tetragonal BaSrV$_2$O$_6$ in #123 by r2SCAN meta-GGA → average volume per atom 11.8 Å³ per atom
Cu2NiO4 in P-1 by r²SCAN+U → average volume per atom 10.3 Å³ per atom
tetragonal SmMgSn in #129 by r2SCAN meta-GGA → average volume per atom 26.4 Å³ per atom
orthorhombic CrCoNi$_3$B$_5$ in #38 by r2SCAN meta-GGA → average volume per atom 7.9 Å³ per atom
monoclinic CaPb$_2$TeO$_6$ in #14 by DFT (PBE) → average volume per atom 14.9 Å³ per atom
orthorhombic ZrIrSi in #62 by r2SCAN meta-GGA → average volume per atom 16.0 Å³ per atom
tetragonal Ba$_2$MgS$_2$F$_2$ in #119 by r2SCAN meta-GGA → average volume per atom 22.7 Å³ per atom
Heusler Pd2TiSn in Fm-3m by r2SCAN meta-GGA → average volume per atom 16.5 Å³ per atom
tetragonal Na$_8$Se$_3$S in #139 by r2SCAN meta-GGA → average volume per atom 25.2 Å³ per atom
Na2O2 in Cmce by DFT (PBE) → average volume per atom 13.5 Å³ per atom; vs observed: Na2O2 (P-62m): volume = 12.48 Å³/atom (diffraction)
hexagonal Th$_3$Ir$_2$AuGa$_3$ in #189 by r2SCAN meta-GGA → average volume per atom 21.2 Å³ per atom
C8H6O4S2 in P-1 by r²SCAN+D4 → average volume per atom 11.0 Å³ per atom
orthorhombic Sc$_2$O$_2$(SO$_4$) in #21 by PBE0 → average volume per atom 14.7 Å³ per atom
manganese titanate-II by r2SCAN meta-GGA → average volume per atom 10.7 Å³ per atom; vs observed: MnTiO3 (R-3): volume = 10.89 Å³/atom (diffraction)
NaAuO2 in C2/m by r2SCAN meta-GGA → average volume per atom 13.3 Å³ per atom
monoclinic Cd$_2$P$_3$I in #15 by r²SCAN+rVV10 → average volume per atom 23.8 Å³ per atom; vs observed: Cd2P3I (Cc): volume = 23.74 Å³/atom (diffraction)
tetragonal RbPaS$_3$ in #140 by r2SCAN meta-GGA → average volume per atom 28.9 Å³ per atom
Sr2FeO4 in I4/mmm by r²SCAN+rVV10 → average volume per atom 12.9 Å³ per atom
tetragonal copper manganese tin selenide in #82 by r2SCAN meta-GGA → average volume per atom 23.7 Å³ per atom
orthorhombic Cs$_2$HgSnS$_4$ in #70 by DFT (PBE) → average volume per atom 37.0 Å³ per atom
LiLuSe2 in R-3m by r2SCAN meta-GGA → average volume per atom 22.2 Å³ per atom
RbNiBr3 in P63/mmc by r²SCAN+rVV10 → average volume per atom 27.3 Å³ per atom
orthorhombic CrCoB in #69 by DFT (PBE) → average volume per atom 9.0 Å³ per atom
Lu3Au3Sb4 in I-43d by r²SCAN+rVV10 → average volume per atom 23.1 Å³ per atom
trigonal CoRe$_2$O$_8$ in #164 by r²SCAN+U → average volume per atom 16.3 Å³ per atom
hexagonal SrZnGe in #194 by r2SCAN meta-GGA → average volume per atom 24.4 Å³ per atom
tetragonal Sr$_2$IrH$_5$ in #129 by r2SCAN meta-GGA → average volume per atom 13.9 Å³ per atom
Cs3VSe4 in Pnma by r²SCAN+rVV10 → average volume per atom 37.0 Å³ per atom
monoclinic Ca$_2$LuTaO$_6$ in #14 by DFT (PBE) → average volume per atom 13.1 Å³ per atom
Cu2MnO3 in Ama2 by r2SCAN meta-GGA → average volume per atom 11.1 Å³ per atom
triclinic Fe$_7$Ti$_9$O$_{24}$ in #1 by r²SCAN+U+rVV10 → average volume per atom 10.5 Å³ per atom
orthorhombic bismuth trifluoride in #40 by DFT (PBEsol) → average volume per atom 13.7 Å³ per atom; vs observed: BiF3 (Fm-3m): volume = 12.10 Å³/atom (295 K, diffraction)